Calculated properties

LiAgB2S4 (I-4, No. 82) (under +1.12% shear between [110] and [001]) was studied in GLLB-SC, where its average electron effective mass equals 0.46 m_0.

Within PBEsol, Ba2ZnF6 (barium zinc fluoride) (I4/mmm, No. 139) (biaxially strained by -3% in the (110) plane) is found to have an average electron effective mass of 0.56 m_0.

Within SCAN+rVV10, CrNiF6 (chromium nickel fluoride) (R-3, No. 148) is found to have a largest local spin magnetic moment μ_spin of 1.976 Bohr magnetons.

AgAuAl2S4 (silver gold aluminum sulfide) (P222_1, No. 17) was studied in PET-OMat-S+D3(BJ) (machine-learned potential) (remark: without LO-TO splitting), where its ω_max(Γ) equals 466 cm⁻¹.

Within r2SCAN+D3(BJ), CTe2 (Pbcn, No. 60) (remark: doubtful) is found to have a directionally averaged hole effective mass (harmonic mean) of 0.395 m_0.

GaInAl2N4 (gallium indium aluminum nitride) (C2/m, No. 12) was studied in CAM-B3LYP, where its calculated E_g^dir equals 6.500 eV.

La5PAs4 (Immm, No. 71) was studied in AM05, where its density of states within about 0.2 eV of the Fermi energy equals 0.107 states/eV per atom.

In the lab, Sr2CrTaO6 (Fm-3m) shows a = 7.883 Å (295 K, neutron powder diffraction). Within r2SCAN, cubic double perovskite Sr2CrTaO6 (spin-unpolarized) is found to have a lattice parameter a of 7.851 angstrom, a volumetric mass density of 6.919 g cm⁻³ and an avg. NN distance r_NN of 2.112 angstrom.

Within r2SCAN, MgLa2CrO6 (magnesium lanthanum chromium oxide) (R-3, No. 148) (biaxially strained by -0.8% in the (0001) plane) is found to have a lattice parameter a of 5.485 angstrom, a c of 13.37 angstrom, a volumetric mass density of 6.438 g cm⁻³, an avg. NN distance r_NN of 2.021 angstrom, a minimum first-shell coordination distance d_min of O of 1.909 angstrom and a largest O–ligand distance in the first coordination shell of 2.018 angstrom.

Ga2SiO5 (Cmcm, No. 63) was studied in SevenNet-l3i5 (machine-learned potential), where its E_form equals -2.07 eV/atom.

In experiments on Pt5Ga3 (Cmmm), the volume is 14.74 Å³/atom (diffraction). the Pt-Ga compound Pt5Ga3 (Pbam, No. 55) was studied in PBEsol, where its V/N equals 14.7 Å³/atom.

Au2CdPbS3Te (Cm, No. 8) was studied in LDA (remark: doubtful: the cell's symmetry or starting geometry may have kept it from a lower structure), where its density of states within about 0.2 eV of the Fermi energy equals 0.484 states/eV per atom.

Mg3La3Pt2Pd (P-62m) (+1% biaxial strain in the (0001) plane) was studied in PBEsol, where its density of states within about 0.2 eV of the Fermi energy equals 0.720 states/eV per atom, its E_strained − E_unstrained equals 1.145 meV per atom and its mean in-plane stress (negative in compression) equals 0.759 GPa.

As measured, unstrained CdO (Fm-3m) has a volume of 12.94 Å³/atom (diffraction). Within optB86b-vdW, CdO (Fm-3m) (-0.8% biaxial strain in the (001) plane) is found to have a V/N of 13.2 Å³/atom.

SrMgHg2In2 (P-3m1) (on the lattice of SrMgAg2In2) was studied in PBEsol, where its density of states within about 0.2 eV of the Fermi energy equals 0.358 states/eV per atom.

Within PET-OMat-S+D3(BJ) (machine-learned potential), Bi3SbS2Te4 (R3m, No. 160) is found to have an E_form of -0.27 eV/atom.

Within PBEsol, In3Al4AsBi6 (R3m, No. 160) (ε_[0001] = +0.8%, uniaxial) is found to have a V/N of 33.2 Å³/atom.

the Ti-Pt-Li compound TiPt3Li2 (Cmmm, No. 65) was studied in PBEsol, where its incompressibility equals 152 GPa.

Within vdW-DF, Al2RuCu2 (I4/mmm) is found to have a density of states within about 0.2 eV of the Fermi energy of 0.274 states/eV per atom.

the Sc-Hf-Zn compound Sc3HfZn4 (P4/mmm, No. 123) was studied in PBEsol, where its incompressibility equals 93 GPa.

the Cr-Pt compound Cr3Pt5 (P4/mmm, No. 123) was studied in PET-OMat-S (machine-learned potential) (remark: doubtful: it relaxed to a cell whose proportions differ from the given one's by over 8%), where its incompressibility equals 216 GPa.

Within PBEsol, Ni2PdAgIn2 (Amm2) is found to have a density of states within about 0.2 eV of the Fermi energy of 0.511 states/eV per atom.

Experiment gives unstrained ZrSi2 (Cmcm) a volume of 16.71 Å³/atom (diffraction). ZrSi2 (Cmcm) (+2% biaxial strain in the (010) plane) was studied in PBEsol, where its V/N equals 16.7 Å³/atom.

Within HSE06, RbLiCrO4 (P63) is found to have a calculated E_g^dir of 4.620 eV, a Hill-averaged shear modulus G_H of 15.92 GPa, an aggregate Young's modulus Y (VRH) of 40.44 GPa, a stiffness matrix element C11 of 45.08 GPa, a stiffness matrix element C12 of 18.67 GPa and a stiffness matrix element C13 of 19.02 GPa.

Al2B2P3Sb (R3m, No. 160) was studied in PBEsol, where its calculated E_g^dir equals 0.722 eV.

ZnMoCl6 (zinc molybdenum chloride) (R-3, No. 148) was studied in N12, where its magnetic moment equals 0.25 μ_B/atom.

Within r2SCAN+rVV10, Lu3ScSb4 (lutetium scandium antimonide) (Pm-3m, No. 221) (ε_[111] = +3%, uniaxial) is found to have a 589 nm reflectivity of 41.05 %, a n at 589 nm of 3.634, an imaginary part of the refractive index at 589 nm of 1.784, a n at 193 nm of 1.502 and an imaginary part of the refractive index at 193 nm of 1.971.

PbZn4Se5 (I4/mmm) was studied in PBEsol, where its E_form equals -0.35 eV/atom.

Within vdW-DF-cx, Ba2SrI6 (barium strontium iodide) (P-62m, No. 189) (ε_[11-20] = +0.8%, uniaxial) is found to have an E_strained − E_unstrained of 0.243 meV per atom and a longitudinal stress in uniaxial tension (+) or compression (−) of 0.246 GPa.

MgCd4Zn2Te7 (magnesium cadmium zinc telluride) (Imm2, No. 44) (ε_[100] = +2%, uniaxial) was studied in r2SCAN, where its largest Zn–ligand distance in the first coordination shell equals 2.701 angstrom and its mean lateral strain ε_lat equals -0.634 %.

CsGeO6Cl (P312) (+1.6% uniaxial strain along [11-20]) was studied in LDA (remark: doubtful), where its directionally averaged hole effective mass (harmonic mean) equals 5.145 m_0.

Within MS1, BaSn2O3 (barium tin oxide) (C2/c, No. 15) (at p = 2 GPa) is found to have a median energy of optical transitions of 4.653 eV.